Computed values

Q: What does r2SCAN give for CaAgAlF6 (No. 163)?
A: The bulk over shear modulus is 3.20, the longitudinal sound speed is 4.34 km/s, the transverse sound speed is 2.04 km/s, the mean sound speed is 2.29 km/s, the Debye temperature is 284 K and the minimum lattice thermal conductivity is 0.81 W/(m K).

Task: estimate the HSE06 result for MnFeF5 (C2/c).
Answer: calculated band gap 2.69 eV

Q: What does r2SCAN give for Ag2Au4Ga3 (No. 64)?
A: The mean interband ε2 from 800 to 2500 nm is 58.

Task: estimate the HSE06 result for Na2BeGeTe4 (No. 82).
Answer: calculated least direct gap 2.10 eV, calculated band gap with spin-orbit coupling 1.41 eV and calculated least direct gap with spin-orbit coupling 2.05 eV

Q: What does r2SCAN give for ordered LaAg2Ga1.5Al0.5 (No. 115)?
A: The absorption of a small sphere in water (400 to 700 nm) is 24 μm²/μm³ and the absorption of a small sphere in water (700 to 1350 nm) is 6.2 μm²/μm³.

Task: estimate the r²SCAN+rVV10 result for CsRbMoSe4 (No. 11).
Answer: volume 34.4 Å³ per atom

Q: What does r2SCAN give for V4SiSe4S4 (F-43m)?
A: The shear modulus is 40.4 GPa, the Young's modulus is 97.2 GPa, the Poisson ratio is 0.20, the density is 4.39 g/cm³, the hydrostatic bulk modulus is 54.7 GPa and the universal anisotropy index is 0.16.

Q: What does r²SCAN+U give for copper(II) gallate (No. 141)?
A: The Curie Weiss temperature is -19 K.

Task: estimate the r2SCAN result for Zr7O8N4 (P1).
Answer: elastic constant (C44) 94.3 GPa, elastic constant (C55) 105 GPa, elastic constant (C66) 103 GPa, elastic constant (C14) -10.5 GPa, elastic constant (C15) 11.4 GPa and elastic constant (C16) -10.3 GPa

Task: estimate the r2SCAN result for Dion–Jacobson layered perovskite rubidium calcium tantalate.
Answer: volume 14.4 Å³ per atom
When it is measured, the volume is 13.99 Å³/atom (diffraction).

Q: What does r2SCAN give for HfAuSi (No. 12)?
A: The elastic constant (C44) is 73.9 GPa, the elastic constant (C55) is 66.0 GPa, the elastic constant (C66) is 59.1 GPa, the elastic constant (C15) is -12.3 GPa, the elastic constant (C25) is 9.7 GPa and the elastic constant (C35) is -5.7 GPa.

Task: estimate the r2SCAN result for mercury(I) monofluorophosphate (No. 72).
Answer: mean Bader charge (Hg) 0.68 e, mean Bader charge (P) 3.87 e, mean Bader charge (O) -1.46 e and mean Bader charge (F) -0.85 e

Task: estimate the r²SCAN+rVV10 result for Ba2CaSnTe4 (P2/m).
Answer: elastic constant (C11) 65.1 GPa, elastic constant (C12) 19.4 GPa, elastic constant (C13) 29.3 GPa, elastic constant (C22) 62.2 GPa, elastic constant (C23) 28.2 GPa and elastic constant (C33) 55.2 GPa

Q: What does r2SCAN give for Ca3Ir (No. 62) (remark: metallic, and in good metals electrons carry most of the heat)?
A: The bulk over shear modulus is 1.80, the longitudinal sound speed is 3.76 km/s, the transverse sound speed is 2.12 km/s, the mean sound speed is 2.36 km/s, the Debye temperature is 229 K and the minimum lattice thermal conductivity is 0.47 W/(m K).

Task: estimate the r2SCAN result for LaCuZr2N4 (No. 63).
Answer: field gradient Vzz (La) 9.50 ×10²¹ V/m², field gradient's asymmetry (La) 0.84, quadrupole coupling size (La) 47.3 MHz, highest NQR line (La) 9.37 MHz, field gradient Vzz (Cu) 0.26 ×10²¹ V/m² and field gradient's asymmetry (Cu) 0.10

Q: What does HSE06 give for Tl4GeSiS6 (P1)?
A: The calculated least direct gap is 2.59 eV, the calculated band gap with spin-orbit coupling is 2.28 eV and the calculated least direct gap with spin-orbit coupling is 2.42 eV.

Task: estimate the r2SCAN result for Li2YPO (No. 123).
Answer: mean Bader charge (Li) 0.88 e, mean Bader charge (Y) 1.91 e, mean Bader charge (P) -2.04 e and mean Bader charge (O) -1.64 e

Q: What does r2SCAN give for NH4Li2Be2F7 (No. 62)?
A: The electron effective mass is 0.65 electron masses.

Q: What does r2SCAN give for Mg3In4 (No. 65)?
A: The electrons per atom (filled shells, In 5s) is 1.4, the band centre from the Fermi level (filled shells, In 5s) is -5.36 eV, the electrons per atom (filled shells, In 5p) is 2.5 and the band centre from the Fermi level (filled shells, In 5p) is -3.06 eV.

Task: estimate the r2SCAN result for FeB-type thorium monosilicide.
Answer: unscreened plasma energy of free electrons 2.85 eV, least unscreened plasma energy over polarisations 2.53 eV, lowest plasmon 14.99 eV, plasmonic quality −ε1/ε2 at 633 nm 0.11, sunlight absorbed by an opaque piece 40 % and daylight through a 10 nm film 24 %

Task: estimate the r2SCAN result for TiNi5Zn4 (P4/mmm).
Answer: volume 11.9 Å³ per atom

Q: What does r²SCAN+U give for Sr2YCu2CoO7 (No. 69)?
A: The electron density of states mass is 1.9 m_e, the effective density of conduction states at 300 K is 6.5e+19 per cm³, the distance to the next conduction band of its spin is 0.00 eV, the distance to the conduction bottom of the other spin is 0.02 eV, the hole mass is 0.61 m_e and the hole density of states mass is 2.7 m_e.

Task: estimate the r2SCAN result for Mn2Pt9Cu (No. 123).
Answer: nearest neighbours (Pt–Cu) 2.74 Å, nearest neighbours (Pt–Pt) 2.74 Å and nearest neighbours (Mn–Pt) 2.75 Å

Q: What does r²SCAN+rVV10 give for CuP2Se (Pbca)?
A: The electron mass (along a) is 0.48 m_e, the electron mass (along c) is 0.71 m_e and the electron mass (along b) is 0.82 m_e.